{"compound": "orthorhombic FeNiB", "space_group": "Pnma", "system": "gallium dopant on a boron site (Ga_B), 12.5% Ga doping", "method": "DFT-r2SCAN", "DOS within ~0.4 eV of EF [states/eV per atom]": 0.453, "spin polarization near EF [%]": -51.34, "net magnetic moment of the simulation cell (spin only) [μ_B]": 21.27, "maximum site-projected spin moment [μ_B]": 2.684}
{"compound": "rhombohedral Zn3Al2O6", "space_group": "R3m", "system": "neutral vacancy on the zinc sublattice (V_Zn) (site 1 of 3), 44-atom simulation cell", "method": "DFT-PBEsol", "remark": "doubtful: the moment doesn't fit the electron count, so bands are partly filled on this k-mesh", "net magnetic moment of the simulation cell (spin only) [μ_B]": 1.75, "maximum site-projected spin moment [μ_B]": 0.368}
{"compound": "trigonal GaAlAs2", "space_group": "P3m1", "system": "neutral vacancy on the gallium sublattice (V_Ga) (site 1 of 3), 48-atom simulation cell", "method": "DFT-HSE06", "remark": "doubtful: the moment doesn't fit the electron count, so bands are partly filled on this k-mesh", "computed width of the largest electronic gap close to EF [eV]": 0.902, "computed HOMO-LUMO gap [eV]": 0.000, "net magnetic moment of the simulation cell (spin only) [μ_B]": 1.5, "maximum site-projected spin moment [μ_B]": 0.299}
{"compound": "(11-20) hexagonal CaLaPd4Ge2 surface", "space_group": "P-6m2", "system": "10.9 Å thick", "method": "DFT-PBEsol", "DOS within ~0.2 eV of EF [states/eV per atom]": 0.664}
{"compound": "monoclinic AcCN2F", "space_group": "P2_1/m", "system": "boron dopant on a carbon site (B_C), 1-in-6 replacement", "method": "DFT-PBEsol", "net magnetic moment of the simulation cell (spin only) [μ_B]": 0.999, "maximum site-projected spin moment [μ_B]": 0.177}
{"compound": "(110) tetragonal W3GeSi5 surface", "space_group": "I4mm", "system": "4.6 Å thick", "method": "DFT-r2SCAN", "specific surface energy [J m⁻²]": 2.24}
{"compound": "(010) monoclinic Cd5SSe2Te2 surface", "space_group": "Cm", "system": "4.4 Å thick", "method": "DFT-HSE06", "ionization potential (IP) [eV]": 6.14}
{"compound": "Cu2CdSnTe4", "space_group": "I-42m", "system": "Si substituting for Cd, 1 in 4", "method": "DFT-PBEsol", "remark": "doubtful", "ΔE_sub [eV]": 1.55}
{"compound": "rhombohedral boron monoselenide", "space_group": "R-3m", "system": "2D slab, layer number N = 1", "method": "rev-vdW-DF2", "conduction band minimum below the vacuum level [eV]": 2.97}
{"compound": "2H-NbS2", "space_group": "P63/mmc", "system": "C substituting for S, 1 in 16", "method": "rVV10", "ΔE_sub [eV]": 2.81}
{"compound": "monoclinic Au2Ag8Zn", "space_group": "C2/m", "method": "DFT-PBEsol", "lowest optical phonon frequency at Γ (imaginary shown as negative) [cm-1]": 64.84}
{"compound": "rhombohedral ZrNb5N6", "space_group": "R32", "system": "neutral vacancy on the zirconium sublattice (V_Zr), supercell size: 48 atoms, reference: pure elements", "method": "DFT-r2SCAN", "formation energy E_f [eV]": 3.22}
{"compound": "trigonal germanium monosulfide", "space_group": "P3m1", "system": "2D slab, 3-layer", "method": "HSEsol", "computed direct band gap [eV]": 1.631, "lab value": "bulk GeS (Pnma): smallest direct gap = 1.59 eV (single crystal, 295 K, photoreflectance)"}
{"compound": "(110) tetragonal Sc5PtIn4 surface", "space_group": "P4/mmm", "system": "9.2 Å thick", "method": "DFT-r2SCAN", "average nearest-neighbor distance [angstrom]": 2.987, "distance between the top and bottom atomic planes of the slab [angstrom]": 7.060, "shortest interatomic distance [angstrom]": 2.628}
{"compound": "monoclinic HgZn4S2Te3", "space_group": "Cm", "method": "Stillinger-Weber (force field)", "B0 [GPa]": 80}
{"compound": "(100) monoclinic gold surface", "space_group": "C2/m", "system": "8.9 Å thick", "method": "HISS+SOC", "remark": "doubtful: it includes the strain energy of another functional's geometry", "specific surface energy [J m⁻²]": 0.99, "lab value": "Au (fcc, Fm-3m): mean surface energy = 1.4 J/m² (solid surface tension)"}
{"compound": "La2NiRuO6", "space_group": "P21/c", "system": "(010) surface, 11.3 Å film", "method": "HISS", "remark": "doubtful: it includes the strain energy of another functional's geometry", "specific surface energy [J m⁻²]": 1.41}
{"compound": "tetragonal Hf2TiSi2", "space_group": "P4/mbm", "method": "DFT-HSE06", "computed E_gap [eV]": 0.00}
{"compound": "orthorhombic vanadium(III) oxyfluoride", "space_group": "Pnma", "method": "DFT-PBEsol", "maximum site-projected spin moment [μ_B]": 1.659}
{"compound": "(110) orthorhombic MoCoGe4 surface", "space_group": "Pmc2_1", "system": "9.5 Å thick", "method": "DFT (LDA)", "remark": "doubtful: it includes the strain energy of another functional's geometry", "specific surface energy [J m⁻²]": 1.50}
{"compound": "orthorhombic Sr4Mg3", "space_group": "Cmmm", "system": "indium dopant on a magnesium site (In_Mg), 1-in-12 replacement", "method": "DFT-HSE06", "DOS within ~0.4 eV of EF [states/eV per atom]": 0.857}
{"compound": "cubic La3CSb", "space_group": "Pm-3m", "method": "DFT-r2SCAN", "DOS within ~0.4 eV of EF [states/eV per atom]": 0.685, "VRH shear modulus G [GPa]": 41.03, "Young's modulus (Voigt–Reuss–Hill average) [GPa]": 102.3, "C11 [GPa]": 138.1, "C12 [GPa]": 31.92, "C44 [GPa]": 34.50}
{"compound": "NiO2", "space_group": "R-3m", "system": "sheet, 4 layers", "method": "rVV10", "conduction band minimum below the vacuum level [eV]": 7.25}
{"compound": "tetragonal ZrNi2Si2", "space_group": "P4/nmm", "system": "tungsten dopant on a zirconium site (W_Zr), 1-in-8 replacement", "method": "DFT-r2SCAN", "DOS within ~0.4 eV of EF [states/eV per atom]": 0.452}
{"compound": "IrO2", "space_group": "P42/mnm", "system": "(100) surface, 9.0 Å film", "method": "DFT-PBEsol", "DOS within ~0.2 eV of EF [states/eV per atom]": 0.717}
{"compound": "Ti2TaNbCo12", "space_group": "P4/mmm", "system": "neutral Co vacancy (next to 8 Co, 2 Ta and 2 Ti), 32-atom cell", "method": "DFT-PBEsol", "DOS within ~0.4 eV of EF [states/eV per atom]": 1.287, "spin polarization near EF [%]": -11.53, "net magnetic moment of the simulation cell (spin only) [μ_B]": 4.515, "maximum site-projected spin moment [μ_B]": 0.598}
{"compound": "SrZnO2", "space_group": "Pnma", "system": "(010) surface, 5.0 Å film", "method": "HSE12", "computed E_gap [eV]": 2.93, "lab value": "SrZnO2 (Pnma): band gap = 3.95 eV (nanostructure, optical absorption edge)"}
{"compound": "(100) tetragonal SrTaIr surface", "space_group": "P4/nmm", "system": "9.0 Å thick", "method": "DFT-PBEsol", "E_vac − EF [eV]": 3.35}
{"compound": "(100) trirutile-type lithium hexafluorogermanate surface", "system": "9.2 Å thick", "method": "DFT-HSE06", "average nearest-neighbor distance [angstrom]": 1.782, "distance between the top and bottom atomic planes of the slab [angstrom]": 9.141, "shortest interatomic distance [angstrom]": 1.681}
{"compound": "HfSnO4", "space_group": "P2/c", "system": "(010) surface, 11.5 Å film", "method": "DFT-PBEsol", "ionization potential (IP) [eV]": 7.16}
{"compound": "orthorhombic Al2NAs", "space_group": "Pmn2_1", "method": "DFT-HSE06", "DOS within ~0.4 eV of EF [states/eV per atom]": 0.027}
{"compound": "FeCo4Ni7", "space_group": "P-1", "method": "DFT (LDA)", "DOS within ~0.4 eV of EF [states/eV per atom]": 1.192, "spin polarization near EF [%]": -57.79, "maximum site-projected spin moment [μ_B]": 2.692}